1. BaSi2 in P6/mmm, (11-20) surface, 8.1 Å film: LDA nearest-neighbor distance averaged over all atoms 2.700 angstrom, geometric slab thickness excluding atomic radii 6.641 angstrom, smallest interatomic separation 2.345 angstrom
2. InAlN₂ in P3m1, no. 156, neutral missing In atom, 36-atom cell: HSE06 (remark: doubtful) theoretical max. energy gap near E_F 0.746 eV; vs measured: Al0.5In0.5N (alloy, wurtzite, P63mc): optical gap = 2.56 eV (film, sputtered on sapphire, degenerate n-type 10^20-10^21 cm-3, Burstein-Moss shifted)
3. GaSb (gallium(III) antimonide): MACE-MPA-0 (machine-learned potential) bulk elastic modulus 49 GPa; vs measured: bulk modulus = 55 GPa (cubic)
4. CaSc2CO2 in I4/mmm: PBE (remark: doubtful) hole effective mass (harmonic mean over directions) 0.421 m_0
5. fluorite calcium difluoride, (111) facet, 6.4 Å film: WC EA 1.43 eV
6. Si₃CGe₂ in Cm, no. 8, substitutional B on the C site (site 1 of 2), 1 in 6: PBEsol density of states within about 0.4 eV of the Fermi energy 0.130 states/eV per atom
7. K₂PtBr₄ (potassium bromoplatinite) in P4/mmm, no. 123, neutral antisite Pt on the Br sublattice, under +2.4% of biaxial strain in the (001) plane (on the ordered crystal's own axes), 28-atom cell, from the pure elements: PBE energy of formation 4.65 eV
8. FeCo2Ni3Pd2 in Pm: EAM (force field) G_Hill 55.20 GPa, isotropic Young's modulus in the Voigt–Reuss–Hill (VRH) scheme 148.0 GPa, maximum zone-centre vibrational frequency of the computational cell 287.3 cm-1, ΔE_mix vs. Pm FeCo₂Ni₅ and Pm FeCo₂Pd₅ 42.39 meV atom⁻¹
9. AgCu₂Sn in P2₁/m, no. 11: PBE theoretical E_g 0.00 eV
10. Ca₂PbO₄ (dicalcium lead tetraoxide) in Pbam, no. 55, (010) facet, 14.6 Å film: r²SCAN theoretical E_g 1.97 eV; vs measured: Ca2PbO4 (Pbam): optical gap = 2.94 eV (from a Tauc plot, at an unstated temperature, by diffuse reflectance, on a powder)
11. ZrTaC₂ in R-3m, no. 166, substitutional W on the Ta site, 12.5% W: PBEsol density of states within about 0.4 eV of the Fermi energy 0.286 states/eV per atom
12. CaBeZnGe₂ in P4/nmm, no. 129, (100) facet, 6.1 Å film: PBE E_vac − E_F 4.18 eV
13. ScS (scandium monosulphide) in R-3m, no. 166, substitutional Ti on the Sc site, under +3% of biaxial strain in the (111) plane, 6.25% Ti: PBE a-axis length 3.803 angstrom, lattice constant c 8.704 angstrom, ⟨d_NN⟩ (dopant site, 6-fold coordination) 2.600 angstrom, relative change in volume per atom -0.542 %
14. PdPt₂Co₃O₆ in C2/m, no. 12: PBEsol a-axis length 4.869 angstrom, b-axis length 8.434 angstrom, lattice constant c 6.112 angstrom, mass density 10.56 g cm⁻³, nearest-neighbor distance averaged over all atoms 1.910 angstrom, conventional unit cell angle β 105.4 degrees
15. Ag₃Cd in P6₃/mmc, no. 194, (0001) facet, 4.8 Å film: RPBE (remark: doubtful: it includes the strain energy of another functional's geometry) specific surface energy 0.42 J/m2
16. MgZnSnGeO₆ in R3, no. 146, substitutional In on the Mg site, 1 in 4: r²SCAN+rVV10 (remark: doubtful: it includes the strain energy of another functional's geometry) energy of substitution 4.56 eV
17. Sr₄MgZnN₄ in Cmmm, no. 65, (100) facet, 5.4 Å film: r²SCAN nearest-neighbor distance averaged over all atoms 2.160 angstrom, geometric slab thickness excluding atomic radii 3.080 angstrom, smallest interatomic separation 1.844 angstrom
18. Hg5Se4Te in I-4m2, (100) surface, 8.8 Å film: r²SCAN EA 4.63 eV
19. CoMnAs₂ in Pmn2₁, no. 31, (100) facet, 3.4 Å film: PBE E_vac − E_F 4.83 eV
20. VNbO₄ in I4₁md, no. 109: PBEsol density of states within about 0.4 eV of the Fermi energy 0.406 states/eV per atom, DOS spin polarization near E_F 76.46 %, maximum local spin moment 1.621 Bohr magnetons
21. NiSi (nickel monosilicide) in Pmmn, no. 59, (010) facet, 6.5 Å film: PBEsol specific surface energy 1.92 J/m2
22. Pb₄Hf₃ZrS₁₂ in Pm, no. 6: WC hole effective mass (harmonic mean over directions) 0.561 m_0
23. FeCo₂ in P-3m1, no. 164, (0001) facet, 18.5 Å film: PBE net spin moment 1.95 μB/atom
24. InGaSSe in R3m, no. 160, 2D form, 2 layers: PBE+D3(BJ) nearest-neighbor distance averaged over all atoms 2.511 angstrom, thickness between the outermost atoms 13.13 angstrom, average layer-to-layer distance 8.088 angstrom